{"formula": "barium tin sulfide (Ba3SnS5)", "sg": "No. 140", "xc": "PBEsol0", "calculated largest gap near EF [eV]": 3.399, "calculated HOMO-LUMO gap [eV]": 3.399}
{"formula": "aluminum gallium nitride (AlGa2N3)", "sg": "No. 44", "case": "neutral vacancy on the N sublattice (next to 1 Al and 3 Ga), cell size N_atoms = 30", "xc": "PBE0@PBE", "calculated largest gap near EF [eV]": 2.273, "calculated HOMO-LUMO gap [eV]": 1.454, "total spin moment ms of the cell [μB]": 1, "maximum local spin moment [μB]": 0.122, "lab value": "AlGa2N3 (alloy, P63mc): band gap = 4.09 eV (film, photoluminescence peak)"}
{"formula": "ordered Sn0.25Si0.75C", "sg": "No. 215", "case": "N atom occupying a C lattice site, 1 of 16 replaced", "xc": "PBE", "calculated largest gap near EF [eV]": 1.432, "calculated HOMO-LUMO gap [eV]": 0.000}
{"formula": "ordered Sn0.125Si0.875", "sg": "No. 121", "case": "P atom occupying a Si lattice site (site 1 of 3), 1 of 28 replaced", "xc": "PBE", "calculated largest gap near EF [eV]": 0.390, "calculated HOMO-LUMO gap [eV]": 0.000}
{"formula": "ordered MgS0.5Se0.25Te0.25", "sg": "No. 65", "case": "neutral vacancy on the Se sublattice, cell size N_atoms = 32", "xc": "B3LYP", "calculated largest gap near EF [eV]": 1.673, "calculated HOMO-LUMO gap [eV]": 1.673}
{"formula": "BiSc2O4Cl", "sg": "No. 123", "xc": "PBEsol", "calculated largest gap near EF [eV]": 2.214, "calculated HOMO-LUMO gap [eV]": 2.214}
{"formula": "wurtzite MgTe", "sg": "P63mc", "case": "neutral Te vacancy, 36-atom cell", "xc": "revPBE+D3", "calculated largest gap near EF [eV]": 1.708, "calculated HOMO-LUMO gap [eV]": 1.708, "lab value": "undoped MgTe (β, wurtzite, P63mc): band gap = 3.49 eV (direct)"}
{"formula": "Ga3Al2P3As2", "sg": "Cm", "case": "Zn substituting for Ga (next to 4 As), 1 in 9", "xc": "PBEsol", "calculated largest gap near EF [eV]": 0.877, "calculated HOMO-LUMO gap [eV]": 0.000}
{"formula": "ordered Hf0.5Zr0.5O2", "sg": "No. 31", "case": "Sc atom occupying a Zr lattice site, 1 of 4 replaced", "xc": "r2SCANh", "calculated largest gap near EF [eV]": 4.788, "calculated HOMO-LUMO gap [eV]": 0.000}
{"formula": "ordered W0.5Mo0.5S0.5Se1.5", "sg": "No. 156", "case": "Br atom occupying a S lattice site, 1 of 4 replaced", "xc": "r2SCAN+rVV10", "calculated largest gap near EF [eV]": 0.780, "calculated HOMO-LUMO gap [eV]": 0.000}
{"formula": "ordered LiTa0.5Nb0.5O3", "sg": "No. 146", "xc": "PBEsol", "calculated largest gap near EF [eV]": 3.520, "calculated HOMO-LUMO gap [eV]": 3.520}
{"formula": "Ti2N2O", "sg": "No. 36", "case": "neutral N self-interstitial, cell size N_atoms = 30", "xc": "r2SCAN", "remark": "doubtful", "calculated largest gap near EF [eV]": 0.787}